Al3Se (R-3m); r²SCAN+rVV10; compression modulus: 67 GPa
cubic ScAg₂In (No. 225); r²SCAN+rVV10; V/N: 19 Å³/atom [observed: volume = 18.97 Å³/atom (diffraction)]
MgZn2-type TiZn₂, (213̄0) surface plane; r2SCAN; surface formation energy: 1.8 J m-2
hexagonal MgTi₂B₆ (No. 191); r2SCAN; shear modulus of elasticity: 185 GPa; Young's modulus: 431 GPa
BaCrN2 (I-42d), double counting: following, bands: r2scan, kelvin: 600; r²SCAN+DMFT at 600 K; relative DMFT spectral weight of the magnetic ions at the poorer gap edge (taken as 0 for no gap or a gap set by a wide band): 0.00 %
orthorhombic Ti₄BeN₂ (No. 63); r2SCAN; V/N: 12 Å³/atom
monoclinic KNa₄Cl₅ (No. 12); r²SCAN+rVV10; ΔE_f: -2.2 eV atom⁻¹
orthorhombic SnGeO₄ (No. 65); G0W0@r²SCAN; calculated smallest vertical QP gap minus fundamental QP gap (G₀W₀ without e–h interaction): 0.00 eV